## cesium rubidium ruthenium fluoride Cs2RbRuF6 in No. 87
r2SCAN results
net spin moment: 0.10 μ_B/atom

## AgCo4Ni3 in P3m1, -1.5% biaxial strain in the (0001) plane
BEEF-vdW results
net spin moment: 1.06 μ_B/atom

## barium lanthanum manganese sulfide BaLaMn2S5 in No. 123, under biaxial strain of +1.5% in the (001) plane, other dimensions fixed
vdW-DF-cx results
net spin moment: 0.96 μ_B/atom

## intermetallic Ti2Fe2In in No. 127
r2SCAN results
remark: doubtful
net spin moment: 0.59 μ_B/atom

## potassium erbium vanadium oxide K3ErV2O8 in No. 164
PBEsol results
net spin moment: 0.21 μ_B/atom

## titanium telluride TiTe3 in No. 123, biaxial ε∥ = +1%, (110) plane
vdW-DF2 results
net spin moment: 0.49 μ_B/atom

## scandium vanadium tantalum oxide ScVTa2O8 in No. 3
HSEsol results
net spin moment: 0.17 μ_B/atom

## intermetallic Co6Al in No. 148, under 3 GPa
r2SCAN results
net spin moment: 1.55 μ_B/atom

## intermetallic MnAu5 in No. 59
LDA results
net spin moment: 0.70 μ_B/atom

## vanadium cobalt gallium telluride V3CoGaTe8 in No. 160
vdW-DF-C09 results
remark: doubtful: the cell's symmetry or starting geometry may have kept it from a lower structure
net spin moment: 0.37 μ_B/atom

## intermetallic Mn4CuPdNi2 in No. 65, under 10 GPa
r2SCAN results
net spin moment: 1.96 μ_B/atom

## intermetallic CrPt3 in No. 139, parallel spin alignment
r2SCAN results
net spin moment: 0.56 μ_B/atom
lab value: Cr0.25Pt0.75 (Pm-3m): saturation moment per atom 0.63 μB (spontaneous magnetization)

## neptunium chloride NpCl3 in No. 176
r2SCAN+SOC results
net spin moment: 0.97 μ_B/atom

## thallium manganese fluoride Tl2MnF6 in No. 164
PBEsol results
net spin moment: 0.33 μ_B/atom

## EuLiP in P63/mmc
PBEsol+SOC results
net spin moment: 2.32 μ_B/atom

## thallium manganese lead fluoride Tl4MnPbF12 in No. 166, under 6 GPa
vdW-DF-cx results
net spin moment: 0.17 μ_B/atom